AlTaO4 (space group I41md), (110) surface, 6.9 Å film; PBE; calculated bandgap energy 3.43 eV
BiNbO4 (space group P2/c); HSE06@PBE; calculated bandgap energy 3.77 eV; vs observed: BiNbO4 (Pnna): band gap = 3.08 eV (powder, diffuse reflectance)
BiSbSe₂Te (space group R3m, rhombohedral), ultrathin sheet, N = 3 layers; PBE; calculated bandgap energy 0.48 eV; vs observed: bulk BiSbSe2Te (tetradymite solid solution, R-3m): band gap = 0.3 eV (77 K, scanning tunneling spectroscopy)
15R-zinc sulphide (space group R3m, rhombohedral), (112̄0) face, film thickness 3.8 Å; r2SCAN; calculated bandgap energy 3.47 eV; vs observed: bulk ZnS (phase not stated): band gap = 3.7 eV (bulk)
AgSc, slab model of the (110) surface, thickness: approx. 7 Å; PBE; calculated bandgap energy 0.00 eV
Zr2AlC MAX phase (space group P63/mmc), (11-20) surface, 6.6 Å film; r2SCAN; calculated bandgap energy 0.00 eV
covellite copper monosulfide, (0001) face, film thickness 21.6 Å; PBE+D4; calculated bandgap energy 0.00 eV
lanthanum yttrium oxide (space group P3̄m1, trigonal), (112̄0) face, film thickness 7.5 Å; r2SCAN; calculated bandgap energy 3.28 eV
GeSi₂N₄ (space group P2₁/m, monoclinic), (010) face, film thickness 7.4 Å; PBEsol; calculated bandgap energy 1.07 eV
GaBSb₂ (space group R3m, rhombohedral), (112̄0) face, film thickness 8.0 Å; r2SCAN; calculated bandgap energy 0.49 eV
calcium fluoride, slab model of the (010) surface, thickness: approx. 7 Å; HSEsol; calculated bandgap energy 8.43 eV
iron (space group Fm3̄m, cubic), (110) face, film thickness 12.0 Å; PBEsol (remark: doubtful); calculated bandgap energy 0.00 eV; vs observed: bulk Fe (phase not stated): band gap = 0 eV (a metal, no gap)